| crystal | symmetry | theory | atomic volume [A^3/atom] | experiment |
|---|---|---|---|---|
| Cd4Sn3GeAs8 | No. 119 | PET-OMAD-S (machine-learned potential) | 27.3 | - |
| Y3As2Bi | No. 164 | DFT (PBEsol) | 25.7 | - |
| La3Sb | No. 221 | DFT (PBEsol) | 29.5 | - |
| arsenic | No. 12 | HSE06 hybrid DFT | 19.5 | As (R-3m): volume = 21.52 Å³/atom (299 K, diffraction) |